First-principles data

According to r2SCAN+rVV10, SnTe (space group Pnma) has a lattice parameter along the a axis of 12.26 Å, a b of 4.426 Å, a unit cell dimension c of 4.776 Å, a calculated density of 6.315 g/cm^3, a mean nearest-neighbor separation of 2.952 Å and a distance from tellurium to the closest atom in its first coordination shell of 2.952 Å. In the lab, SnTe (cubic, Fm-3m) shows a density of 6.45 g/cm³. At the r2SCAN meta-GGA level, Zr3Ta2AlC2 (space group P3m1) shows a lattice parameter along the a axis of 3.193 Å, a unit cell dimension c of 15.03 Å, a calculated density of 8.594 g/cm^3 and a mean nearest-neighbor separation of 2.431 Å. According to r2SCAN meta-GGA, monoclinic Cs1 H1 Mo1 O9 P2 (space group P2₁/c, No. 14) has a lattice parameter along the a axis of 6.271 Å, a b of 14.12 Å, a calculated density of 3.313 g/cm^3, a mean nearest-neighbor separation of 1.601 Å and a cell angle beta (conventional cell) of 99.79 deg. Measurements on it find a = 6.265, b = 14.231, c = 9.67 Å (single crystal, single-crystal X-ray diffraction, on the paper's own axes). At the r2SCAN meta-GGA level, orthorhombic Mo1 N1 (space group Pnma, No. 62) (-1.6% uniaxial deformation along [001]) shows a lattice parameter along the a axis of 5.659 Å, a b of 2.863 Å, a unit cell dimension c of 4.941 Å, a calculated density of 9.122 g/cm^3, a mean nearest-neighbor separation of 2.149 Å and a distance from molybdenum to the closest atom in its first coordination shell of 2.149 Å. Experiment gives unstrained Mo1 N1 (hexagonal) a density of 9.2 g/cm³ (298 K). At the r2SCAN meta-GGA level, NiRu2Ge2 (space group P4/mbm) (at 5 GPa) shows a lattice parameter along the a axis of 6.829 Å, a unit cell dimension c of 2.902 Å, a calculated density of 9.966 g/cm^3, a mean nearest-neighbor separation of 2.454 Å and a ⟨d⟩ from the Ru site to its 13 NNs of 2.729 Å. According to r2SCAN meta-GGA, rhombohedral Au3 Ba2 (space group R3̄m, No. 166) has a lattice parameter along the a axis of 4.811 Å, a unit cell dimension c of 23.98 Å, a calculated density of 8.970 g/cm^3 and a mean nearest-neighbor separation of 3.140 Å. According to HSE06 hybrid DFT, spinel CdAl2O4 (space group Fd-3m) (at 4 GPa) has a lattice parameter along the a axis of 8.328 Å, a calculated density of 5.298 g/cm^3, a mean nearest-neighbor separation of 1.952 Å and a ⟨d⟩ from the Al site to its 6 NNs of 1.928 Å. According to r2SCAN meta-GGA, trigonal Co1 Fe5 Mn2 (space group P3m1, No. 156) (remark: doubtful: a missing or small moment may come from starting with too little spin, or none) has a lattice parameter along the a axis of 2.442 Å, a unit cell dimension c of 15.49 Å, a calculated density of 9.300 g/cm^3 and a mean nearest-neighbor separation of 2.385 Å.